At the rev-vdW-DF2 level, Ge2ICl7 (Cm) shows a volume of 31.6 Å³ per atom.
At the r2SCAN, from the optical spectrum level, AlCuMg (Imma) shows a plasma frequency of the conduction electrons of 5.52 eV.
At the r²SCAN level, CoFe3N (Pm-3m) shows a crystallographic density Dx of 7.45 g/cm³, a signed distance to the hull of all other phases (positive above) of 133 meV/atom, a cohesive energy Ec of 4.72 eV per atom and a total DOS at the Fermi energy of 0.96 per eV per atom.
According to r2SCAN+rVV10, Cu2ITe (P4mm) has a volume of 25.1 Å³ per atom.
At the r²SCAN level, IrSiZr (Pnma) shows a volume of 16.0 Å³ per atom.
According to GGA-PBEsol, Al4CoScSi (P4/mmm) has a phonon-limited electrical resistivity at 300 K in the lowest-resistivity direction of 9.64 micro-ohm cm, a ratio of the resistivity along the least conductive direction to that along the most conductive of 3.85, a phonon-limited electrical resistivity at 77 K from the Ziman formula of 1.39 micro-ohm cm, a temperature coefficient of resistivity (TCR) due to electron-phonon scattering at 300 K of 0.39 % per K, a τ_Drude(300 K) of 17.0 fs and a PBEsol plasma energy of 4.74 eV.
At the Boltzmann equation in r2SCAN, with In's mass set to 45 level, InNaS2 (R-3m) (temperature: 300, mass of: In, mass: 45.0) shows a relative coherence contribution to the lattice thermal conductivity at 300 K (BTE, r2SCAN, one element's mass changed) of 6 %, a four-phonon contribution to the total scattering rate of heat-carrying phonons at 300 K with one element's mass modified (BTE, r2SCAN) of 12 % and a mean free path above which phonons carry half of the heat at 300 K (Boltzmann transport equation, r²SCAN, altered mass for one element) of 7.9 nm.
According to at 0 K, r2SCAN, Na2BaSiO4 (I-42m) has a largest linear electro-optic coefficient at constant strain of 1.50 pm/V, a clamped (n³r)_max of 7.1 pm/V and a max. n³r^S/ε (ε parallel to the field) of 0.55 pm/V.
According to r2SCAN+rVV10, FHgI (R3m) has a calculated energy gap of 2.34 eV.
At the HSE level, CdO4Sb2 (C2/m) shows a calculated energy gap of 3.37 eV.
At the r²SCAN level, thorium diarsenide (P4/nmm) shows a magnetization M of 0.00 Bohr magnetons per atom.
At the r2SCAN+rVV10 level, Br6Na2Ti (R-3) shows a signed distance to the hull of all other phases (positive above) of 16 meV/atom.
At the r²SCAN level, beta-germanium nitride shows an average electron effective mass of 0.27 mₑ.
At the r2SCAN+rVV10 level, Br5NaPb2 (C2/c) shows a calculated direct band gap of 3.57 eV.
According to r²SCAN, LuPt2Zn (Fm-3m) has a volume of 17.1 Å³ per atom.
According to GGA-PBEsol, H2NaNbO4 (Fdd2) has a crystallographic density Dx of 3.93 g/cm³.
At the HSE level, alpha-copper(I) tetrachloroaluminate shows a calculated energy gap of 4.55 eV. In the lab, CuAlCl4 (P-42c) shows an optical gap of 4.3 eV (powder, diffuse reflectance edge).
At the G₀W₀@r2SCAN level, Cl10PtSc6 (P-1) (gap: G0W0, wavelength: 589, thickness: 30) shows a calculated target G0W0 bandgap for the scissors-shifted spectrum of 1.43 eV.
According to GGA-PBE, PtGaAl (F-43m) (wavelength: 800, thickness: 10) has a lowest principal plasma energy of 8.00 eV, a reflectance at 800 nm of 90 %, a LSPR quality factor −ε′/ε″ (λ = 800 nm) of 3.21, a perceptual lightness L* of 88, an a* (+ red, − green) of -2 and a b* of 45.
At the r²SCAN level, AuPd3SeTl2 (P4/nmm) shows a phonon-limited electrical resistivity at 300 K in the lowest-resistivity direction of 51.14 micro-ohm cm, a ratio of the resistivity along the least conductive direction to that along the most conductive of 12.45, a Ziman resistivity ρe-ph at T = 77 K (r²SCAN) of 15.93 micro-ohm cm, a r2SCAN relative temperature coefficient of the electron-phonon resistivity, d(ln ρ)/dT, at 300 K of 0.342 % per K, a Drude relaxation time at 300 K (r2SCAN) of 8.1 fs and a r2SCAN plasma frequency of 2.85 eV.
At the r2SCAN, for the best-conducting or the mean polarisation level, Ba2HgMg2 (I4/mmm) shows a lowest plasmon excitation energy (polarization-averaged or polarized along the best-conducting direction) of 6.55 eV.
According to r2SCAN+D4, averaged at 300 K, AgGaHgSe3 (C2221) has an average effective mass of holes of 1.35 mₑ.
At the r²SCAN level, KO6TeV (C2) shows a volume of 13.8 Å³ per atom.
According to r2SCAN, of the electrons alone, CsCuBr2 (I-4m2) has a refractive index of 1.937 and a linear birefringence of 0.081.
At the r2SCAN+rVV10 level, NaBiW2O8 (I-4) shows an εs of 25.1. When Na0.5Bi0.5WO4 (tetragonal scheelite, I41/a) is measured, the static permittivity is 25.7 (ceramic, TE01delta dielectric resonator).
At the GGA-PBEsol level, Pt8Si (Cmmm) shows a magnetization M of 0.00 Bohr magnetons per atom.
According to GGA-PBEsol, Li8Pb5 (I4/mmm) has a crystallographic density Dx of 6.91 g/cm³ and a total DOS at the Fermi energy of 0.29 per eV per atom.
According to rev-vdW-DF2, rutile-type zirconium dioxide has a volume of 12.9 Å³ per atom. As measured, ZrO2 (P21/c) has a volume of 11.70 Å³/atom (diffraction).
According to GGA-PBEsol, CsPbRh3S2 (R-3m) has a crystallographic density Dx of 6.55 g/cm³ and a total DOS at the Fermi energy of 0.68 per eV per atom.
At the r2SCAN, of the electrons alone level, NaSe2Tl (R-3m) shows a refractive index of 2.986 and a linear birefringence of 0.649.
According to HSE, barium iron tantalate (Fm-3m) has a calculated direct band gap of 3.47 eV.
According to r2SCAN+rVV10, sodium metaphosphate (P21) has a magnetization M of 0.00 Bohr magnetons per atom.